Simulation summary

rhombohedral SnMgN2 (R3m), on the lattice of MgGeN2 by LDA (remark: without LO-TO splitting) => highest Γ-point phonon frequency 788 cm⁻¹
monoclinic ordered GaP0.4As0.6 (Cm), +4.5% uniaxial strain along [100], other dimensions held by HSE06@PBE => calculated energy band gap 1.2 eV; vs measured: unstrained GaP0.4As0.6 (alloy, F-43m): band gap = 1.91 eV (300 K)
cubic CdS (F-43m) by GGA-PBE (remark: doubtful) => relative permittivity ε_r (electronic contribution, averaged over directions) 6.286, static refractive index n(0) averaged over directions 2.507; vs measured: electronic permittivity = 5.27 (zincblende), refractive index = 2.5 (hawleyite, at 589 nm)
tetragonal SnInTe2 (P4/mmm), +1% biaxial strain in the (001) plane by LDA => lowest zone-center optical phonon frequency (negative if imaginary) 32.07 cm⁻¹
tetragonal Sc4YN5 (I4/m) by r²SCAN => volume 12 Å³/atom
monoclinic PbGe3Se4 (Pm), +3% biaxial strain in the (001) plane, other dimensions held by LDA => calculated energy band gap 0.7 eV
orthorhombic FeLiAsO4 (Pnma), on the lattice of LiFePO4 by HSE => largest on-site spin moment 3.676 μB
monoclinic ordered GaP0.2As0.8 (Cm) by r²SCAN => ΔE_f -0.5 eV per atom
theta-Ni2Si (P63/mmc) by GGA-PBE => ΔE_f -0.5 eV per atom; vs measured: Ni2Si (anti-PbCl2 type, low-temperature form, Pnma): formation enthalpy = -132 kJ/mol (298 K)
BaTiF6 (P2/m) by PET-MAD-S 1.6 (machine-learned potential) => volume 15 Å³/atom
tetragonal Al2AgCuSe4 (I-4), +1% biaxial strain in the (001) plane by PBE0 => calculated energy band gap 2.8 eV
tetragonal SnHfPb2O6 (P4mm) by r²SCAN => m_h* (harmonic average over directions) 0.919 m_0